DFT results

When AgAlS2 (space group P3m1) is calculated with DD-RSH-CAM, the theoretical band gap E_g is 2.97 eV. As measured, AgAlS2 (I-42d) has a band gap of 3.13 eV (single crystal, room-temperature gap).